Task: estimate the PBE result for MoCrB4 (P6/mmm) (+1.5% uniaxial strain along [1-100]).
Answer: net magnetization 0.00 μB/atom

Task: estimate the LDA result for ordered Co2Si0.25Ge0.75 (Imm2) (at 16 GPa).
Answer: atomic volume 10.1 Å³/atom

Task: estimate the PET-OMAD-S (machine-learned potential) result for Fe2P-type GePt2 (+2.25% uniaxial strain along [1-100]).
Answer: atomic volume 15.2 Å³/atom

Q: What does r2SCAN+SOC give for ordered Ta0.5Nb0.5P (Pmma)?
A: The mean density of states in a window of roughly ±0.2 eV centred on E_F is 0.560 states/eV per atom.

Q: What does PBE+D3(BJ) give for ordered MoSe1.25Te0.75 (P3m1)?
A: The electron effective mass is 0.54 m₀.

Q: What does r2SCAN+D3(BJ) give for C3GeSi4 (Amm2) (+2% uniaxial strain along [001], other dimensions held)?
A: The mean density of states in a window of roughly ±0.2 eV centred on E_F is 0.096 states/eV per atom.

In experiments on LaMn2Ge2 (I4/mmm), the ordered moment is 3.13 μB (for Mn, roughly, the total of in-plane spiral and ferromagnetic components, at 28 K, by neutron diffraction, on a powder).
Q: What does AM05 give for the lanthanum manganese germanide LaMn2Ge2 (I4/mmm)?
A: The mean density of states in a window of roughly ±0.2 eV centred on E_F is 0.646 states/eV per atom, the spin polarisation near the Fermi level is -20.92 % and the max. atomic spin moment m_s is 2.074 μ_B.

Task: estimate the PET-OMAD-S (machine-learned potential) result for ordered CdSe0.8Te0.2 (Imm2).
Answer: atomic volume 29.3 Å³/atom

Task: estimate the PBEsol result for Pb3SeTe2 (P-3m1).
Answer: atomic volume 31.7 Å³/atom

Q: What does optB88-vdW give for the aluminum indium nitride AlIn5N6 (P31m)?
A: The theoretical band gap is 0.26 eV.

Q: What does revPBE give for antiperovskite Fe3NNi?
A: The mean density of states in a window of roughly ±0.2 eV centred on E_F is 0.897 states/eV per atom, the spin polarisation near the Fermi level is -70.26 % and the max. atomic spin moment m_s is 2.498 μ_B.

Task: estimate the PBEsol result for InO7ScSi2 (C2) (+2% biaxial strain in the (010) plane, other dimensions held).
Answer: mean NN distance 1.735 Å, shortest Si nearest-neighbour distance 1.634 Å and longest Si bond length in the first coordination shell 1.659 Å

Task: estimate the PBEsol result for barium calcium tantalate (Ba3CaTa2O9) (P6_3/mmc).
Answer: atomic volume 15.4 Å³/atom

Task: estimate the MACE-MPA-0 (machine-learned potential) result for marcasite-type iron diselenide (Pnnm) (+3% uniaxial strain along [001], other dimensions held).
Answer: strain energy per atom 7.052 meV atom⁻¹ and uniaxial stress (tension positive) 4.641 GPa

Task: estimate the r²SCAN result for Na9Ga4 (Cmcm) (+3% biaxial strain in the (001) plane) (remark: doubtful).
Answer: c-axis length 27.11 Å

Q: What does TPSS give for the tungsten molybdenum oxide W2MoO9 (P4/mmm) (remark: doubtful: it includes the strain energy of another functional's geometry)?
A: The formation energy per atom is -1.97 eV per atom.

Q: What does MACE-MPA-0+D3(BJ) (machine-learned potential) give for GdKSeTe (R3m)?
A: The atomic volume is 31.8 Å³/atom.

Q: What does PBEsol give for a two-dimensional structure of BiSbSnTe4 (+3% uniaxial strain in its plane, at right angles to a shortest lattice vector, other dimensions held)?
A: The EA is 4.62 eV.

Task: estimate the LDA result for the tungsten rhenium selenide W3ReSe8 (P-6m2) (+1.6% uniaxial strain along [11-20], other dimensions held).
Answer: theoretical band gap 0.00 eV

Q: What does SevenNet-0+D3(BJ) (machine-learned potential) give for HgS2SeZn2 (Imm2)?
A: The formation energy per atom is -0.59 eV per atom.

Q: What does LDA give for ordered SnS1.5Se0.5 (Imm2) (-2.4% uniaxial strain along [100]) (remark: doubtful)?
A: The hole conductivity effective mass (directional harmonic mean) is 0.459 m₀.

Task: estimate the MACE-MPA-0 (machine-learned potential) result for LiNiAl2 (Fm-3m) (at 2 GPa).
Answer: atomic volume 12.4 Å³/atom

Q: What does PET-OMat-S (machine-learned potential) give for Cd3Se2Te (I4/mmm)?
A: The atomic volume is 25.5 Å³/atom.

Task: estimate the LDA result for magnesium germanium nitride (MgGeN2) (P3m1).
Answer: atomic volume 11.9 Å³/atom

Q: What does PBEsol give for the indium tantalum oxide InTaO2 (R-3m)?
A: The mean density of states in a window of roughly ±0.2 eV centred on E_F is 0.436 states/eV per atom.

In the lab, unstrained Si3N4 (P31c) shows a volume of 10.49 Å³/atom (diffraction).
Task: estimate the MACE-MPA-0 (machine-learned potential) result for alpha-Si3N4 (P31c) (+0.5% biaxial strain in the (11-20) plane).
Answer: atomic volume 10.7 Å³/atom

Q: What does PBEsol give for ZrNiSi2 (Pmc21) (+1% biaxial strain in the (100) plane)?
A: The mean density of states in a window of roughly ±0.2 eV centred on E_F is 0.567 states/eV per atom, the strain energy per atom is 2.785 meV atom⁻¹ and the mean biaxial stress (tension positive) is 3.022 GPa.

Task: estimate the LAK result for CGe2SnZr2 (I-4m2).
Answer: mean density of states in a window of roughly ±0.2 eV centred on E_F 0.384 states/eV per atom

Experimentally, ScN (Fm-3m) has a formation enthalpy of -285 kJ/mol (298 K).
Q: What does TPSS give for rock-salt ScN (Fm-3m)?
A: The formation energy per atom is -2.03 eV per atom.

Q: What does PBEsol give for Si5GeN8 (Pm) (+1.5% uniaxial strain along [100], other dimensions held)?
A: The hole conductivity effective mass (directional harmonic mean) is 1.093 m₀ and the uniaxial stress (tension positive) is 5.548 GPa.

Task: estimate the PBEsol result for intermetallic Li4NiHg2Sn (R3m).
Answer: min. optical phonon freq. at Γ (imag. as negative) 51.98 cm^-1

Q: What does optB86b-vdW give for Al4C2Ge (R3m) (remark: doubtful: it includes the strain energy of another functional's geometry)?
A: The formation energy per atom is 0.08 eV per atom.